Simulation summary

Crystal	Space group	System	Functional	Remark	Volume per atom [Å³ per atom]	experiment
Sr2SbSnP	P2_1/m, No. 11	-	PET-MAD-S 1.6 (machine-learned potential)	-	33.7	-
CaRuO4	I41/a	-	SevenNet-0 (machine-learned potential)	-	13.4	-
AgHg2GaS4	I-42m	-	PET-OMAD-S (machine-learned potential)	-	23.1	-
SrRh2GeP	I4mm, No. 107	-	BEEF-vdW	doubtful: it relaxed to a cell whose proportions differ from the given one's by over 8%	19.6	-
zinc-blende cadmium(II) selenide	-	(110) plane strained biaxially by +2.4%	SCAN+rVV10	-	29.0	unstrained CdSe (P63mc): volume 28.05 Å³/atom (diffraction)
Hf3Co	P4/mmm, No. 123	-	GGA-PBEsol	-	18.1	-
ordered MoS1.75Te0.25	R3m, No. 160	-	r²SCAN	-	19.3	-
RaSrSTe	R3m, No. 160	uniaxial strain ε = +2% along [0001]	PET-MAD-S 1.6 (machine-learned potential)	-	36.7	-
Nb5TaC3N3	P3m1	-	TPSS	-	10.9	-
Ga3B2P5	Imm2, No. 44	-	r²SCAN	-	16.4	-
tin(IV) hydride	C2/c, No. 15	at 3 gigapascals	optPBE-vdW	-	12.1	-
SrCu2Ga	C2/m, No. 12	-	MACE-MPA-0 (machine-learned potential)	-	21.6	SrCu2Ga (R-3m): volume 20.96 Å³/atom (diffraction)
Ga7Sn3	C2/m, No. 12	-	HSE	-	21.5	-
Ga3PAs2	I-4m2, No. 119	-	PET-MAD-S 1.6+D3(BJ) (machine-learned potential)	-	21.6	-
Ag2Cu2TiSe4	I-42m, No. 121	-	r2SCAN+SOC	-	22.4	-
Pt2AuAg3	P4/mmm, No. 123	at 3 gigapascals	GGA-PBEsol	-	15.8	-
PtPd2Cu	Cmmm, No. 65	-	HISS	-	14.2	-
rock-salt ScSe	Fm-3m	+0.75% biaxial strain in the (110) plane	SevenNet-l3i5 (machine-learned potential)	-	20.7	unstrained ScSe (Fm-3m): volume 20.09 Å³/atom (diffraction)
AuBr3	P-1	-	vdW-DF3-opt1	-	29.5	AuBr3 (P21/c): volume 30.66 Å³/atom (diffraction)
Mg3Be3Se4Te2	P3m1, No. 156	-	r²SCAN	-	23.7	-
Mg6Cu2Pd	P-3m1, No. 164	-	r²SCAN	-	17.4	-
Rb2PdHg2Cl8	C2/m, No. 12	-	WC	-	26.8	volume 27.85 Å³/atom (diffraction)
ordered Ta0.25Nb0.75Mo	Pmmm, No. 47	-	SCAN+rVV10	-	16.5	-
FrAgF5	C2/m	-	HISS	-	19.2	-
AgInTe2O8	C2/m, No. 12	-	r2SCAN50	-	15.9	-
In3GaAs3Sb	Pmm2	-	PET-MAD-S 1.6 (machine-learned potential)	-	28.4	-
BaMgW2O8	I-4m2	-	PET-OMAD-S (machine-learned potential)	-	16.2	-
Ge3Se4O2	P1, No. 1	(010) plane strained biaxially by +2.4%	DFT-LDA	-	22.5	-
nitratine (NaNO3)	R-3c	-	GGA-PBEsol	-	12.4	volume 12.28 Å³/atom (diffraction)
alpha-Ti	P63/mmc	-1.2% biaxial strain in the (10-10) plane	GFN1-xTB (tight binding)	-	18.0	unstrained Ti (P63/mmc): volume 17.66 Å³/atom (diffraction)
Cu2HgGeSe2Te2	Fmm2, No. 42	(010) plane strained biaxially by +0.8%	GGA-PBEsol	-	25.6	-
SnZrCl6	R-3, No. 148	-	r2SCAN+D3(BJ)	-	27.2	-